Calculated properties

According to DFT-PBEsol, BaCdF2Cl2 [R-3m] has a volume of 23.8 Å³/atom.
At the DFT-PBEsol level, orthorhombic HfZr$_{2}$O$_{6}$ [Immm, No. 71] (at 1.5 GPa) shows a longest distance from Zr to its first shell of neighbours of 2.192 Å and a change in volume of -0.561 %.
At the MACE-MPA-0 (machine-learned potential) level, monoclinic ZnSnO$_{3}$ [P2/c, No. 13] shows a volume of 11.7 Å³/atom.
According to MACE-MPA-0 (machine-learned potential), trigonal ordered ZnS$_{0.875}$Se$_{0.125}$ [P3m1, No. 156] (at 5 GPa) has a volume of 19.4 Å³/atom.
According to PBE+D3(BJ), monoclinic LiBi$_{8}$InTe$_{14}$ [P2/m, No. 10] (-3% uniaxial strain along [010]) has a volume of 31.9 Å³/atom.
According to PET-OMAD-S (machine-learned potential), tetragonal ordered Al$_{0.5}$In$_{0.5}$N [P4/nmm, No. 129] has a bulk modulus of 193 GPa.
According to DFT-PBEsol, orthorhombic ordered Ge$_{0.5}$Si$_{0.5}$O$_{2}$ [Cmmm, No. 65] (+2.4% uniaxial strain along [001]) has a lattice constant a of 6.002 Å, a lattice constant b of 6.080 Å, a lattice constant c of 2.846 Å, a density of 5.267 g/cm³, a mean distance to the nearest neighbour of 1.809 Å and a shortest distance from Ge to its first shell of neighbours of 1.875 Å.
At the PW91 level, cubic Na$_{2}$KAlF$_{6}$ [Fm-3m, No. 225] shows a computed band gap of 5.45 eV.
According to PBE+U, orthorhombic Gd$_{2}$Rh$_{3}$Ga$_{9}$ [Cmcm, No. 63] has a volume of 17.1 Å³/atom.
At the DFT-PBE level, orthorhombic ordered Ge$_{0.25}$Si$_{0.75}$O$_{2}$ [Pmmm, No. 47] (-0.5% uniaxial strain along [001]) shows an electron effective mass of 0.41 m_e.
At the vdW-DF-C09 level, tetragonal FeCo$_{3}$PtNi$_{3}$ [P-4m2, No. 115] (+1.6% uniaxial strain along [001]) shows a density of states within about 0.2 eV of the Fermi level of 1.064 states/eV per atom, a spin polarisation near the Fermi level of -61.30 % and a largest spin moment on one atom of 2.616 μB.
At the SevenNet-0 (machine-learned potential) level, rhombohedral SnSb$_{2}$O$_{6}$ [R3, No. 146] (R3 order with 35% unlike pairs) shows a formation energy of -1.30 eV/atom.
At the PW91 level, hexagonal Cr$_{2}$PBi [P-6m2, No. 187] shows a density of states within about 0.2 eV of the Fermi level of 0.542 states/eV per atom, a mean Fermi velocity of 3.544 10⁵ m/s, a spin polarisation near the Fermi level of 3.35 % and a largest spin moment on one atom of 2.772 μB.
According to PET-OMAD-S (machine-learned potential), monoclinic Li$_{3}$V$_{3}$S$_{5}$Se [Cm, No. 8] has a lowest optical phonon at the zone centre (negative if imaginary) of 115.8 cm⁻¹.
When NaCl (Fm-3m) is measured, a = 5.64 Å (298 K) and the density is 2.17 g/cm³ (halite, from specific gravity). At the DFT-r2SCAN level, rock-salt NaCl [Fm-3m, No. 225] shows a lattice constant a of 5.586 Å, a density of 2.227 g/cm³, a mean distance to the nearest neighbour of 2.793 Å, a shortest distance from Na to its first shell of neighbours of 2.793 Å and a longest distance from Na to its first shell of neighbours of 2.793 Å.
At the PET-MAD-S 1.6 (machine-learned potential) level, orthorhombic Pt$_{3}$Zn$_{3}$Sn$_{2}$ [Pmm2, No. 25] (+1% biaxial strain in the (010) plane) shows a volume of 17.2 Å³/atom.
At the mBJ level, orthorhombic Ba$_{3}$Ti$_{2}$PbO$_{9}$ [Amm2, No. 38] shows a computed band gap of 1.88 eV.
According to DFT-PBE, hexagonal CO$_{2}$ [P6$_{4}$22, No. 181] has a computed band gap of 6.01 eV.
At the r2SCAN+rVV10 level, tetragonal Sr$_{2}$ZrTaO$_{6}$ [P4/mmm, No. 123] (remark: doubtful: it includes the strain energy of another functional's geometry) shows a formation energy of -3.42 eV/atom.
At the DFT-PBEsol level, orthorhombic ordered PbS$_{0.5}$Se$_{0.25}$Te$_{0.25}$ [Cmmm, No. 65] (+1% uniaxial strain along [010]) shows a longest distance from Se to its first shell of neighbours of 3.024 Å and a mean transverse strain of -0.066 %.
At the DFT (LDA) level, trigonal Mg$_{5}$ZnO$_{6}$ [P-3m1, No. 164] shows a lowest optical phonon at the zone centre (negative if imaginary) of 100.8 cm⁻¹, a mean electronic relative permittivity of 3.354, a long-wavelength refractive index (mean over directions) of 1.831 and a birefringence (extraordinary less ordinary index) of -0.015.
At the DFT-PBEsol level, trigonal ordered HgS$_{0.5}$Te$_{0.5}$ [P3m1, No. 156] (+0.5% biaxial strain in the (0001) plane) (remark: without LO-TO splitting) shows a highest zone-center phonon of 235 cm-1.
Experimentally, ZrSe2 (phase not stated) has a band gap of 1.2 eV (single crystal, 298 K, indirect, E perpendicular to c, optical transmission). According to DFT-PBEsol, tetragonal ZrSe$_{2}$ [P4$_{2}$/nmc, No. 137] has a computed band gap of 0.38 eV.
At the MACE-MPA-0 (machine-learned potential) level, cubic ordered Sn$_{0.375}$Si$_{0.625}$ [P-43m, No. 215] (-1.2% uniaxial strain along [111]) (remark: without LO-TO splitting) shows a highest zone-center phonon of 372 cm-1.
According to PBE+D3(BJ), cubic LiMg$_{2}$Ag [Fm-3m, No. 225] has a volume of 17.5 Å³/atom.
At the DFT (LDA) level, orthorhombic Fe$_{3}$Co$_{4}$Ni$_{5}$ [Pmmm, No. 47] shows a magnetic moment of 1.46 μB/atom.
At the DFT-PBEsol level, orthorhombic BaPbTi$_{2}$O$_{6}$ [Pmm2, No. 25] (+3% shear strain between [001] and [010]) (remark: doubtful) shows a hole mass (harmonic mean over directions) of 0.888 m_e.
According to PET-MAD-S 1.6 (machine-learned potential), GeSiCSn [Pmm2] (at 4 GPa) has a volume of 17.4 Å³/atom.
At the DFT-PBE level, InSc2AlN4 [P-4m2] (-0.75% uniaxial strain along [100]) shows an energy relative to the unstrained cell of 0.377 meV/atom and a uniaxial stress, positive in tension of -1.110 GPa.
At the DFT-PBEsol level, tetragonal InNaO [P4/mmm, No. 123] (+0.75% biaxial strain in the (110) plane) shows a lattice constant a of 3.352 Å, a lattice constant c of 4.478 Å, a density of 5.077 g/cm³, a mean distance to the nearest neighbour of 2.278 Å, a shortest distance from Na to its first shell of neighbours of 2.355 Å and a longest distance from Na to its first shell of neighbours of 2.384 Å.
When TiO2 (P42/mnm) is measured, the C33 is 479 GPa (rutile, single crystal), the C44 is 123.8 GPa (single crystal, 300 K), the Poisson's ratio is 0.277 (rutile, single crystal, 298 K, Hill average from single-crystal constants, ultrasonic pulse), the longitudinal speed of sound is 9400 m/s, or 9.4 km/s (rutile, average value), the transverse speed of sound is 5.15 km/s (rutile, polycrystal) and the Debye temperature is 781 K (rutile, from elastic constants, averaged acoustic velocities). At the LDA+U level, rutile (TiO$_{2}$) shows an elastic constant C33 of 496.4 GPa, an elastic constant C44 of 122.5 GPa, a Poisson's ratio (Hill average) of 0.303, a longitudinal speed of sound in a polycrystal of 9.577 km/s, a transverse speed of sound in a polycrystal of 5.091 km/s and an elastic Debye temperature of 777.1 K.
At the PBE+D3 level, rhombohedral MgGeN$_{2}$ [R3m, No. 160] shows a shear modulus (Hill average) of 59.11 GPa, a Young's modulus (Hill average) of 152.0 GPa, an elastic constant C11 of 215.8 GPa, an elastic constant C12 of 82.47 GPa and an elastic constant C13 of 46.99 GPa.